## ZnTe (space group I4/m)
GLLB-SC results
calculated smallest valence-to-conduction band gap at the same k-point: 1.820 eV
experiment: ZnTe (cubic, F-43m): band gap 2.25 eV (300 K)

## Cs2AgIrCl6 (space group Fm-3m)
SCAN results
calculated smallest valence-to-conduction band gap at the same k-point: 1.106 eV

## RbLiSe (space group P4/nmm), uniaxial strain ∥ [100]: +2.4%, transverse dimensions constant
PBE0@PBE results
calculated smallest valence-to-conduction band gap at the same k-point: 4.063 eV

## C6H6INO (space group P21), at 1.5 GPa
r²SCAN+rVV10+SOC results
remark: doubtful: the cell may not be fully relaxed
calculated smallest valence-to-conduction band gap at the same k-point: 3.592 eV

## K2LiAg3V2O8 (space group P-4), under biaxial strain of -1% in the (001) plane
GW (G0W0 from r²SCAN) results
calculated smallest valence-to-conduction band gap at the same k-point: 3.428 eV

## SnTe (space group F-43m)
r²SCAN results
remark: doubtful: the gap is so narrow that the bands may be crossed or inverted
calculated smallest valence-to-conduction band gap at the same k-point: 0.868 eV
experiment: SnTe (rock salt, Fm-3m): band gap 0.18 eV

## AuInGeS4 (space group I-4)
WC results
calculated smallest valence-to-conduction band gap at the same k-point: 0.896 eV

## SiSSe (space group Pmm2)
SOGGA results
calculated smallest valence-to-conduction band gap at the same k-point: 0.665 eV

## Hg3GeO4 (space group P1), under biaxial strain of +1.5% in the (100) plane, other dimensions fixed
r²SCAN+rVV10 results
calculated smallest valence-to-conduction band gap at the same k-point: 2.413 eV

## Sb2O3 (space group P63mc), at 12 gigapascals
SCAN results
calculated smallest valence-to-conduction band gap at the same k-point: 0.991 eV
experiment: Sb2O3 (Pccn) at ambient pressure: band gap 3.32 eV (powder, UV-Vis diffuse reflectance)

## Rb2ZnPo2 (space group Ibam)
HSE06 results
calculated smallest valence-to-conduction band gap at the same k-point: 1.968 eV

## CSe2 (space group P42/mnm), at 0.5 GPa
r²SCAN+D3(BJ) results
calculated smallest valence-to-conduction band gap at the same k-point: 2.274 eV

## LaF3 (space group P63/mmc), -1% uniaxial strain along [0001]
HSE06 results
calculated smallest valence-to-conduction band gap at the same k-point: 9.655 eV
median optical transition energy: 15.03 eV
experiment: unstrained LaF3 (P-3c1): optical gap 10.1 eV (295 K, synchrotron VUV absorption edge)

## CS2 (space group P42/mnm), at 2 gigapascals
LDA results
calculated smallest valence-to-conduction band gap at the same k-point: 2.160 eV

## Cs2Na2HfS4 (space group C222)
MS2 results
calculated smallest valence-to-conduction band gap at the same k-point: 3.714 eV

## Y3Al3Ta2O14 (space group C2)
mBJ results
calculated smallest valence-to-conduction band gap at the same k-point: 4.636 eV

## CdPbHg6Se8 (space group Pm)
HSE06 results
calculated smallest valence-to-conduction band gap at the same k-point: 0.976 eV
median optical transition energy: 4.098 eV

## Ca2BiNbO6 (space group C2/m), -3% uniaxial strain along [010]
DD-r²SCANH results
calculated smallest valence-to-conduction band gap at the same k-point: 3.474 eV

## ZnGaAlS4 (space group I-4), at 2 GPa
optB88-vdW results
calculated smallest valence-to-conduction band gap at the same k-point: 3.197 eV

## C9H4IN3S2 (space group P21/c)
HSE06+D3 results
calculated smallest valence-to-conduction band gap at the same k-point: 2.553 eV

## Cs3Na6SbAs2O12 (space group I222)
HSE06 results
calculated smallest valence-to-conduction band gap at the same k-point: 4.629 eV

## Na4CuCl5 (space group R3m)
PBEsol results
calculated smallest valence-to-conduction band gap at the same k-point: 1.208 eV

## CsGaSe3 (space group Cc), shear strain of +4.5% between the [100] and [010] directions
HSE06 results
calculated smallest valence-to-conduction band gap at the same k-point: 2.899 eV
E(ε) − E(0): 1.310 meV/atom
shear stress τ: 0.295 GPa
experiment: CsGaSe3 (P21/c): optical gap 2.17 eV (at an unstated temperature, by diffuse reflectance, on a powder)

## InSiTe3, sheet, +3% biaxial strain in its plane
GLLB-SC results
calculated smallest valence-to-conduction band gap at the same k-point: 1.586 eV